DFT results

| Compound | Space group | Functional | Result | expt. |
|---|---|---|---|---|
| zinc-blende ZnS | - | DFT-HSE06 | computed least direct gap 3.37 eV | band gap 3.84 eV (β, zincblende) |
| (SF3)(BF4) | Pnma | DFT-HSE06 | computed least direct gap 7.62 eV | - |
| trigonal Bi5Mg6Ba3Sb | P-3m1, #164 | DFT-HSE06 | computed least direct gap 1.18 eV | - |
| La3BeTiS7 | P63 | DFT-HSE06 | computed least direct gap 1.63 eV; computed band gap with spin-orbit coupling 1.62 eV | - |
| triclinic AlHg4Tl2Cl9 | P-1, #2 | HSEsol | computed least direct gap 4.15 eV; computed band gap with spin-orbit coupling 3.89 eV; density 5.00 g/cm³; energy above competing phases 26 meV/atom | - |
| La2Al2TeSe5 | Amm2 | DFT-HSE06 | computed least direct gap 0.87 eV | - |
| trigonal Au3GdO6 | P31m, #157 | DFT-HSE06 | computed least direct gap 3.60 eV; computed band gap with spin-orbit coupling 3.21 eV; density 10.44 g/cm³; energy above competing phases -18 meV/atom | - |
| orthorhombic antimony phosphide (SbP) | Pnma, #62 | DFT-HSE06 | computed least direct gap 0.60 eV | - |
| monoclinic V2NbBi2RbCs2O12 | C2/c, #15 | DFT-PBEsol | computed least direct gap 2.98 eV | - |
| rhombohedral Al4ScN5 | R3m, #160 | DFT-HSE06 | computed least direct gap 4.43 eV; density 3.32 g/cm³; energy above competing phases 160 meV/atom | Al0.8Sc0.2N (alloy, P63mc): band gap 5.0 eV (film, absorption edge from spectroscopic ellipsometry) |
| GaTaMoO6 | P42nm | DFT-HSE06 | computed least direct gap 1.74 eV | - |
| monoclinic vanadium pentoxide (V2O5) | Cc, #9 | r²SCAN+U | computed least direct gap 2.19 eV | V2O5 (Pmmn): smallest direct gap 2.3 eV (powder, diffuse reflectance) |